First-principles data

La3ScBiSb3 (Amm2) by HSE06 -> density of states within about 0.2 eV of the Fermi level 0.082 states/eV per atom
Ti2MnSe3S3 (Cm) by LDA (remark: doubtful: it includes the strain energy of another functional's geometry) -> formation energy -1.11 eV per atom
A15 trimolybdenum silicide (Pm-3n) by OFR2 -> density of states within about 0.2 eV of the Fermi level 0.490 states/eV per atom
potassium hexafluorostannate (K2SnF6) (P-3m1) by r2SCAN -> calculated smallest direct gap 6.321 eV
K4Pb4As2SbP (Cm) by PBEsol -> mean electron effective mass 0.35 electron masses
PdTeO3 (P21/m), ε_biax = -1% in the (001) plane by HSE12 -> calculated band gap 2.41 eV
Pt5Au3 (R-3m) by PBEsol -> density 20.73 g/cm³, mean distance to the nearest neighbour 2.803 Å, lattice constant a 5.605 Å, lattice constant c 13.83 Å, mean distance from the Au site to its 12 nearest neighbours 2.809 Å
Sn4TeS7 (P3m1) by MACE-MPA-0+D3(BJ) (machine-learned potential) -> elastic constant C44 12.31 GPa, Poisson's ratio (Hill average) 0.245
Mg2Hg5STe6 (Cm) by PET-MAD-S 1.6 (machine-learned potential) -> volume 33.5 Å³ per atom
KGdSeS (P2/m) by SevenNet-l3i5+D3(BJ) (machine-learned potential) (remark: without LO-TO splitting) -> highest zone-center phonon frequency 236 cm⁻¹
Ti2SbBi (R-3m) by PET-OMat-S (machine-learned potential) -> lowest optical phonon at the zone centre (negative if imaginary) 109.1 cm⁻¹
SmAgAuGa2 (P4/nmm) by PBEsol -> net magnetic moment 1.18 μB per atom
Nb2MoRu4Ag (P4/mmm) by r2SCAN -> calculated band gap 0.00 eV
V6CrMn (Cmmm), at 5 GPa by PBEsol -> density of states within about 0.2 eV of the Fermi level 1.254 states/eV per atom
FePt3 (R-3m), lattice fixed to that of MoPt3 by PBEsol -> net magnetic moment 0.92 μB per atom [experiment: unstrained Fe0.25Pt0.75 (alloy, Fm-3m): saturation moment per atom 0.94 μB (4.2 K, magnetization)]
C17H22B10 (P-1), at 0.5 GPa by HSE06+D3 -> longest distance from B to its first shell of neighbours 1.185 Å, change in volume -4.204 %
Rb2AgLaCl6 (Fm-3m) by WC -> calculated smallest direct gap 3.796 eV
stannite-type CuMn2InSe4, uniaxial [110] strain of +0.5% by r2SCAN+rVV10 -> volume 24.3 Å³ per atom
HfZr4Ag (P4/mmm) by PBEsol -> lowest optical phonon at the zone centre (negative if imaginary) 57.29 cm⁻¹
Cs2NaTiCl6 (Fm-3m), at 3 GPa by PBEsol -> volume 24.7 Å³ per atom
Cr2CdC (Cm), spin spiral with a rotation angle of 120° by r2SCAN (remark: doubtful) -> largest spin moment on one atom 1.897 μB, energy relative to the parallel start -87.01 meV per Cr atom
CuVAl (I4mm) by MACE-MPA-0 (machine-learned potential) -> shear modulus (Hill average) 54.91 GPa, Young's modulus (Hill average) 146.7 GPa, elastic constant C11 223.8 GPa, elastic constant C12 88.07 GPa, elastic constant C13 139.3 GPa, elastic constant C33 161.9 GPa
Mg3VNi4 (R-3m), -2.4% strain along the [11-20] axis, no transverse cell relaxation by SevenNet-l3i5 (machine-learned potential) -> energy relative to the unstrained cell 4.537 meV/atom, uniaxial stress, positive in tension -4.528 GPa
CrV2WN4 (P3m1), P3m1 order with 14% unlike pairs by r2SCAN -> formation energy -0.87 eV per atom